PBEsol run on rhombohedral intermetallic Ti2CuAl2 (No. 160) finished: density of states within about 0.2 eV of the Fermi level = 0.787 states/eV per atom, Drude plasma energy (mean over directions) = 3.575 eV, Drude plasma energy (in the basal plane) = 4.260 eV, Drude plasma energy (along c) = 1.429 eV, resistivity times mean free path, ρλ (mean over directions) = 15.43 10⁻¹⁶ Ω m², resistivity times mean free path, ρλ (in the basal plane) = 11.09 10⁻¹⁶ Ω m²
PBEsol run on orthorhombic intermetallic La2ScTa (No. 25), on the lattice of La2ScV finished: density of states within about 0.2 eV of the Fermi level = 1.678 states/eV per atom, mean Fermi velocity = 2.036 10⁵ m/s
r2SCAN run on rhombohedral niobium titanium nitride NbTi4N5 (No. 166) finished: density of states within about 0.2 eV of the Fermi level = 0.429 states/eV per atom
PBE+D3(BJ) run on trigonal vanadium tin sulfide VSn2S6 (No. 164), -1% biaxial strain in the (0001) plane finished: density of states within about 0.2 eV of the Fermi level = 0.243 states/eV per atom, spin polarisation near the Fermi level = 88.51 %, largest spin moment on one atom = 1.040 μB, energy relative to the unstrained cell = 1.689 meV/atom, mean in-plane stress, positive in tension = -1.502 GPa
WC run on NbCrN2 (Pmm2), +2.4% uniaxial strain along [001], other dimensions held finished: density of states within about 0.2 eV of the Fermi level = 0.487 states/eV per atom, mean Fermi velocity = 2.524 10⁵ m/s, energy relative to the unstrained cell = 10.31 meV/atom, uniaxial stress, positive in tension = 14.37 GPa
revPBE+SOC run on cubic intermetallic MnAg2Sn (No. 225) finished: density of states within about 0.2 eV of the Fermi level = 0.338 states/eV per atom, mean Fermi velocity = 6.837 10⁵ m/s, largest spin moment on one atom = 3.981 μB
LAK run on orthorhombic vanadium titanium silicide VTiSi2 (No. 65) finished: density of states within about 0.2 eV of the Fermi level = 0.601 states/eV per atom, mean Fermi velocity = 3.581 10⁵ m/s
LAK run on cubic nickel monosilicide (No. 225) finished: density of states within about 0.2 eV of the Fermi level = 0.603 states/eV per atom, mean Fermi velocity = 7.968 10⁵ m/s
PBE+D3(BJ) run on TaInF5 (Immm) (remark: doubtful) finished: density of states within about 0.2 eV of the Fermi level = 0.555 states/eV per atom
PBEsol run on hexagonal hafnium rhodium germanide HfRhGe (No. 189), +3% biaxial strain in the (10-10) plane finished: density of states within about 0.2 eV of the Fermi level = 0.605 states/eV per atom, energy relative to the unstrained cell = 25.04 meV/atom, mean in-plane stress, positive in tension = 8.203 GPa
vdW-DF-cx run on rhombohedral intermetallic LiAg (No. 166), on the lattice of LiCu finished: density of states within about 0.2 eV of the Fermi level = 0.287 states/eV per atom, mean Fermi velocity = 10.70 10⁵ m/s
PBE run on trigonal zirconium molybdenum nitride ZrMoN2 (No. 164) finished: density of states within about 0.2 eV of the Fermi level = 0.323 states/eV per atom, mean Fermi velocity = 3.483 10⁵ m/s
PBEsol run on hexagonal iron monophosphide (No. 194) finished: density of states within about 0.2 eV of the Fermi level = 0.862 states/eV per atom, mean Fermi velocity = 3.150 10⁵ m/s
optB88-vdW run on TiV2 (Fd-3m), +1.5% uniaxial strain along [111], other dimensions held finished: density of states within about 0.2 eV of the Fermi level = 2.595 states/eV per atom
PBE run on hexagonal tungsten platinum sulfide WPtS4 (No. 187), +2% biaxial strain in the (0001) plane finished: density of states within about 0.2 eV of the Fermi level = 0.482 states/eV per atom
PBEsol run on rhombohedral intermetallic Ru2Cu3 (No. 166) finished: density of states within about 0.2 eV of the Fermi level = 0.769 states/eV per atom
PBEsol run on cubic sodium osmium bromide Na2OsBr6 (No. 225) finished: density of states within about 0.2 eV of the Fermi level = 0.485 states/eV per atom, spin polarisation near the Fermi level = -85.94 %, largest spin moment on one atom = 1.136 μB
LAK run on NbW2 (Fmmm) finished: density of states within about 0.2 eV of the Fermi level = 0.426 states/eV per atom, mean Fermi velocity = 7.869 10⁵ m/s
LDA run on Pt6Ge2Si (P-62m), +1% uniaxial strain along [1-100] finished: density of states within about 0.2 eV of the Fermi level = 0.207 states/eV per atom, energy relative to the unstrained cell = 0.450 meV/atom, uniaxial stress, positive in tension = 0.974 GPa
TPSS run on tetragonal titanium niobium oxide TiNbO4 (No. 119), +1.6% uniaxial strain along [110] finished: density of states within about 0.2 eV of the Fermi level = 0.516 states/eV per atom, spin polarisation near the Fermi level = 72.86 %, largest spin moment on one atom = 0.471 μB
PBE run on rhenium molybdenum oxide ReMoO6, isolated sheet (remark: doubtful) finished: density of states within about 0.2 eV of the Fermi level = 0.208 states/eV per atom
revPBE run on trigonal intermetallic Fe2Ni (No. 164), +1.5% biaxial strain in the (10-10) plane, other dimensions held finished: density of states within about 0.2 eV of the Fermi level = 1.168 states/eV per atom, mean Fermi velocity = 2.733 10⁵ m/s, spin polarisation near the Fermi level = -63.95 %, largest spin moment on one atom = 2.554 μB
LDA run on tetragonal hafnium niobium nitride Hf4NbN5 (No. 139) finished: density of states within about 0.2 eV of the Fermi level = 0.281 states/eV per atom
SCAN run on monoclinic platinum palladium silicide PtPdSi2 (No. 11) finished: density of states within about 0.2 eV of the Fermi level = 0.236 states/eV per atom
optB88-vdW run on tetragonal vanadyl molybdate (No. 107), at 5 GPa finished: density of states within about 0.2 eV of the Fermi level = 0.282 states/eV per atom
RPBE run on orthorhombic intermetallic CoCu (No. 59) finished: density of states within about 0.2 eV of the Fermi level = 0.920 states/eV per atom, mean Fermi velocity = 3.080 10⁵ m/s, spin polarisation near the Fermi level = -65.77 %, largest spin moment on one atom = 1.665 μB
LDA run on Cd3PdN (Pm-3m) finished: density of states within about 0.2 eV of the Fermi level = 0.423 states/eV per atom
vdW-DF2 run on trigonal intermetallic PdCo (No. 164) finished: density of states within about 0.2 eV of the Fermi level = 0.855 states/eV per atom, mean Fermi velocity = 3.688 10⁵ m/s, spin polarisation near the Fermi level = -62.70 %, largest spin moment on one atom = 1.812 μB; vs observed: Co0.5Pd0.5 (alloy, Fm-3m): ordered moment = 1.97 μB (for Co, magnetic diffuse neutron scattering)
PBE run on orthorhombic intermetallic TaNi3Cu3Ga (No. 47), at 12 GPa finished: density of states within about 0.2 eV of the Fermi level = 0.905 states/eV per atom
r2SCAN+D3(BJ) run on Bi4Sn (I4/mmm) finished: density of states within about 0.2 eV of the Fermi level = 0.586 states/eV per atom
PBE run on orthorhombic intermetallic TiCoPtAl (No. 47) finished: density of states within about 0.2 eV of the Fermi level = 0.739 states/eV per atom, mean Fermi velocity = 3.091 10⁵ m/s, spin polarisation near the Fermi level = 27.32 %, largest spin moment on one atom = 0.928 μB
PBE run on tetragonal intermetallic NaPb (No. 123) finished: density of states within about 0.2 eV of the Fermi level = 0.458 states/eV per atom, mean Fermi velocity = 10.47 10⁵ m/s